δ-titanium hydride (Fm-3m, #225), at 3 GPa
functional: GGA-PBE
average volume per atom: 7.1 Å³/atom
measured: TiH2 (Fm-3m) at ambient pressure: volume 7.25 Å³/atom (diffraction)

carbon (Fd-3m, #227), at 4 GPa
functional: GGA-PBE
calculated bandgap: 4.16 eV
measured: C (diamond, Fd-3m) at ambient pressure: band gap 5.5 eV